Compound; Symmetry; Case; Theory; Remark; Result; measured
IrSi2; -; (111)-oriented film, about 10 Å thick, with Al for the outermost Si; LDA; -; electronic density of states near the Fermi level (within about 0.2 eV) 0.434 states/eV per atom; -
(0001)-oriented beta-Sn3N4 surface; -; 8.6 Å film; r2SCAN+rVV10; -; ionisation energy 5.94 eV; Sn3N4 (Fd-3m): ionisation energy = 5.9 eV (film)
rhombohedral ScSbSTe2; R3m; atomically thin sheet, 2 layers; PBE+D3(BJ); -; "mean NN distance 2.831 angstrom; distance between the outermost atomic planes 16.49 angstrom; average spacing between adjacent layers 9.726 angstrom"; -
(11-20)-oriented rhombohedral LiAlS2 surface; R3m; 7.6 Å film; HSE06@PBE; -; calculated Eg^dir 3.664 eV; -
tetradymite-type Bi2Te2Se; R-3m; sheet, 1 layer; vdW-DF2; -; electron effective mass 0.10 m0; -
TlInBi2; Pmma; -; r²SCAN; -; "lattice constant a 4.836 angstrom; cell parameter along the b axis 5.200 angstrom; c lattice constant 10.01 angstrom"; -
(11-20)-oriented rhombohedral Cu2PBr surface; R3m; 7.3 Å film; GGA-PBE; doubtful: the cells may differ in a second way, such as a distortion that only some of them made, so their differences needn't come from the stated change; E_surf -0.23 J/m²; -
(100)-oriented orthorhombic MgZn4S5 surface; Imm2; 5.7 Å film; LDA; -; ionisation energy 6.24 eV; -
trigonal TiSnS2Te2; P3m1; -; r2SCAN+D3(BJ); doubtful; electronic density of states near the Fermi level (within about 0.4 eV) 0.343 states/eV per atom; -
ZrTiS2Se2; Pm; -; PET-OMat-S (machine-learned potential); doubtful: it includes the strain energy of another functional's geometry; formation energy -1.28 eV atom⁻¹; -
rhombohedral K6NbSbSe8; R3; -; r²SCAN; -; volume per atom 32.6 Å^3/atom; -
trigonal Sn2S3Te; P3m1; -; r2SCAN+D3(BJ); -; "lattice constant a 3.761 angstrom; c lattice constant 12.29 angstrom"; -
rock-salt MgS; Fm-3m; As substituting for S, 12.5% As; HSE; -; "calculated max. energy gap near EF 1.985 eV; calculated energy gap between occupied and unoccupied states 0.000 eV; net spin magnetisation per cell 1 μ_B; highest spin moment of any atom 0.344 μ_B"; -
(001)-oriented orthorhombic MnP surface; Pnma; 8.8 Å film; MS2; -; work function 4.96 eV; -
monoclinic GaAl2N3; Cm; neutral V(N) defect (site 6 of 6), 24-atom cell; GGA-PBE; -; "avg. 1NN radial relaxation around the defect (+ outward, − inward) -0.032 angstrom; greatest distance moved by any host atom 0.144 angstrom"; -
tetragonal LuNi2B2C; I4/mmm; -; GGA-PBE; -; volume per atom 10.6 Å^3/atom; -